| crystal | space group | system | theory | remark | result | observed |
|---|---|---|---|---|---|---|
| chalcopyrite CuGaSe2 | I-42d | - | SCAN | - | computed maximum gap around the Fermi energy 0.474 eV; computed electronic gap between occupied and empty levels 0.474 eV | band gap 1.68 eV (chalcopyrite, 300 K) |
| benitoite-type BaSi4O9 | - | substitutional Bi impurity at the Si site (6-fold site), 1/8 substitution | DD-r²SCANH | - | computed maximum gap around the Fermi energy 3.691 eV; computed electronic gap between occupied and empty levels 2.897 eV; net magnetic moment of the simulation cell (spin only) 1 Bohr magnetons; largest local spin magnetic moment μ_spin 0.246 Bohr magnetons | - |
| α-SnF2 | C2/c | neutral Sn vacancy (3-fold site), 48-atom cell | DD-RSH-CAM | - | computed maximum gap around the Fermi energy 4.995 eV; computed electronic gap between occupied and empty levels 4.995 eV | - |
| Cu2MnSiS4 | I-42m | neutral Si vacancy, 32-atom cell | HSE | - | computed maximum gap around the Fermi energy 1.131 eV; computed electronic gap between occupied and empty levels 0.055 eV; net magnetic moment of the simulation cell (spin only) 16 Bohr magnetons; largest local spin magnetic moment μ_spin 4.435 Bohr magnetons | - |
| ZnBeTe2 | Pmn2_1, no. 31 | substitutional Sb impurity at the Te site (next to 3 Be and 1 Zn), 1/16 substitution | HSE | - | computed maximum gap around the Fermi energy 2.459 eV; computed electronic gap between occupied and empty levels 0.000 eV | - |
| TiBaP2S8 | P-3, no. 147 | - | HISS | - | computed maximum gap around the Fermi energy 1.920 eV; computed electronic gap between occupied and empty levels 1.920 eV | - |
| SiSn | Pmm2 | C substituting for Sn (site 4 of 6), 8.33% C | HISS | - | computed maximum gap around the Fermi energy 0.594 eV; computed electronic gap between occupied and empty levels 0.594 eV | - |
| MnCs2Se2 | Ibam, no. 72 | substitutional P impurity at the Se site, 1/12 substitution | HSE | not the ground state | computed maximum gap around the Fermi energy 1.203 eV; computed electronic gap between occupied and empty levels 1.047 eV; net magnetic moment of the simulation cell (spin only) 29 Bohr magnetons; largest local spin magnetic moment μ_spin 4.471 Bohr magnetons | - |
| RbNbOBr4 | C2 | K substituting for Rb, 1 in 4 | HISS | - | computed maximum gap around the Fermi energy 3.329 eV; computed electronic gap between occupied and empty levels 3.329 eV | - |
| AgC2O2 | P2_1/c, no. 14 | - | sX-LDA | - | computed maximum gap around the Fermi energy 2.458 eV; computed electronic gap between occupied and empty levels 2.458 eV | - |
| HgLiCsTe2 | I-4m2, no. 119 | - | HSE | - | computed maximum gap around the Fermi energy 1.477 eV; computed electronic gap between occupied and empty levels 1.477 eV | - |
| Sn3O4 | P2_1/c, no. 14 | substitutional Tl impurity at the Sn site (3-fold site), 1/12 substitution | r²SCAN+rVV10 | - | computed maximum gap around the Fermi energy 1.768 eV; computed electronic gap between occupied and empty levels 0.000 eV | Sn3O4 (P21/c): band gap 2.61 eV (nanostructure, diffuse reflectance) |